DFT results

At the r²SCAN level, rock-salt RbCl (Fm-3m, #225) (pressurized to 1.5 GPa) shows a mean atomic volume of 34 A^3/atom. In the lab, RbCl (Fm-3m) at ambient pressure shows a volume of 35.60 Å³/atom (diffraction).
According to PBE+D3(BJ), AlB5P6 (Amm2, #38) has a conduction-band effective mass of 0.19 m₀.